Measurements on MgF2 (P42/mnm) find a volume of 10.88 Å³/atom (diffraction). At the LDA level, rutile MgF₂ shows a mean atomic volume of 10 Å³ per atom.